DFT results

SrS in Fm-3m, on the lattice of BaS by GGA-PBEsol → hole mass (harmonic mean over directions) 0.561 m_e
Bi2 Ca1 Mg2 in P-3m1 by PET-OMAD-S (machine-learned potential) → bulk modulus 35 GPa [lab value: bulk modulus = 37 GPa (synchrotron XRD in a diamond anvil cell)]